Calculated properties

YAl4N5 in R-3m
functional: PET-OMat-S (machine-learned potential)
lowest zone-centre optic mode frequency (negative when imaginary): 105.3 1/cm

Sb2OSeTe in R3m
functional: SevenNet-0 (machine-learned potential)
remark: doubtful: it includes the strain energy of another functional's geometry
formation enthalpy: -0.36 eV atom⁻¹

NiZnSn2 in P-3m1, -1% isotropic strain within the (11-20) plane
functional: PET-OMat-S (machine-learned potential)
volume per atom: 19.5 Å³ per atom

CsAlSTe in Pmm2
functional: r2SCAN meta-GGA
volume per atom: 35.7 Å³ per atom

Ge3Si3N8 in C2, shear strain of +1.5% between the [010] and [001] directions
functional: HSE06@PBE
calculated minimum direct band gap: 4.811 eV

MgRuO3 in R-3
functional: SevenNet-l3i5 (machine-learned potential)
elastic constant C44: 63.68 GPa
polycrystalline Poisson's ratio ν (Hill average): 0.364
longitudinal wave velocity of the polycrystalline aggregate: 6.351 km/s
transverse acoustic velocity vT in polycrystalline form: 2.933 km/s
θD^el: 444.8 K

WSe3 in P4/ncc, -1.5% biaxial (001) strain at constant perpendicular cell length
functional: r2SCAN+D3(BJ)
average electron effective mass: 0.31 mₑ

Ta6CN2 in P312, -0.8% isotropic strain within the (10-10) plane
functional: r2SCAN meta-GGA
average DOS within approximately ±0.2 eV of the Fermi level: 0.279 states/eV per atom
E_strain: 3.294 meV atom⁻¹
half-trace of the in-plane stress tensor (compression negative): -4.762 GPa

AsTaO4 in Cmmm
functional: GGA-PBE
volume per atom: 12.5 Å³ per atom

BaAgTeF in P4/nmm
functional: GGA-PBE
calculated Eg: 1.50 eV

Ru3Rh2NiAl6 in Immm
functional: GGA-PBE
average DOS within approximately ±0.4 eV of the Fermi level: 0.246 states/eV per atom

LuIn2GaO6 in R3
functional: PET-MAD-S 1.6 (machine-learned potential)
volume per atom: 12.0 Å³ per atom

rutile MgF2, -3.6% biaxial (001) strain at constant perpendicular cell length
functional: HSE06@PBE
calculated minimum direct band gap: 9.806 eV
measured: unstrained MgF2 (P42/mnm): band gap 12.2 eV

CaFe4B4 in P42/n
functional: GGA-PBE
volume per atom: 10.3 Å³ per atom

α-CuAlCl4, shear strain of +1.5% between the [001] and [110] directions
functional: HSE06 hybrid DFT
calculated minimum direct band gap: 4.646 eV
measured: unstrained CuAlCl4 (P-42c): optical gap 4.3 eV (powder, diffuse reflectance edge)

rock-salt PbTe in Fm-3m, +1% isotropic strain within the (001) plane
functional: SevenNet-0 (machine-learned potential)
volume per atom: 36.1 Å³ per atom
measured: unstrained PbTe (Fm-3m): volume 33.61 Å³/atom (298 K, diffraction)